Calculated properties

According to HSEsol, CaFeCoSi2 [I-4m2] has a volume of 14.5 Å³ per atom.
At the DFT (PBEsol) level, LuPdSn [P-62m] shows a volume of 20.3 Å³ per atom.
At the PET-OMAD-S (machine-learned potential) level, Sc6Sb2PS3 [C2/m] shows a volume of 19.7 Å³ per atom.
At the HSE06 hybrid DFT level, V6Sn2O [Fm-3m] shows a volume of 13.6 Å³ per atom.
At the rev-vdW-DF2 level, RhAgCu2 [Fm-3m] shows a volume of 13.6 Å³ per atom.
According to mBEEF, ZrIrRhNi [Pmmm] has a volume of 14.3 Å³ per atom.
According to HSE06 hybrid DFT, PbSi8C [R3m] has a volume of 19.6 Å³ per atom.
At the HSEsol level, Nb2MoRu9 [P-3m1] shows a volume of 13.8 Å³ per atom.
According to r2SCAN meta-GGA, Pt (platinum) [P63/mmc] has a volume of 15.3 Å³ per atom. Experimentally, Pt (Fm-3m) has a volume of 15.09 Å³/atom (diffraction).
At the DFT (PBEsol) level, MgFe2O3 [Immm] shows a volume of 9.5 Å³ per atom.
At the optB88-vdW level, Sn2Ge9Pb [P3m1] shows a volume of 27.8 Å³ per atom.
According to PET-OMat-S (machine-learned potential), Li2PbGeSe4 [I-42m] has a volume of 24.6 Å³ per atom.
At the r2SCAN meta-GGA level, MgWF6 [Fm-3m] shows a volume of 15.2 Å³ per atom.
At the DFT (PBEsol) level, MgZnNa2F6 [Fm-3m] shows a volume of 12.3 Å³ per atom.
At the HSE06 hybrid DFT level, Ag2CuPS4 [I-4] shows a volume of 20.3 Å³ per atom.
At the r2SCAN meta-GGA level, AlPSSe3 [P1] shows a volume of 25.8 Å³ per atom.
At the PET-MAD-S 1.6 (machine-learned potential) level, MoRu3Cu2 [P4/mmm] shows a volume of 13.3 Å³ per atom.
According to DFT (PBEsol), MgInAlSe2S2 [C2] has a volume of 25.1 Å³ per atom.
At the DFT (PBEsol) level, Na3LiH4Se4 [P1] shows a volume of 22.6 Å³ per atom.
At the vdW-DF3-opt2 level, Tl3SO4F [P-43m] shows a volume of 19.3 Å³ per atom.
According to HSE06 hybrid DFT, Ta2W2Ru [C2/m] has a volume of 16.1 Å³ per atom.
At the r2SCAN meta-GGA level, Sr2SnO4 (distrontium stannate) [Cmce] shows a volume of 14.9 Å³ per atom.
According to HISS, NbW2C2N [Amm2] has a volume of 10.3 Å³ per atom.
According to PET-OMAD-S (machine-learned potential), SbTe3Se2 [Pm] has a volume of 28.1 Å³ per atom.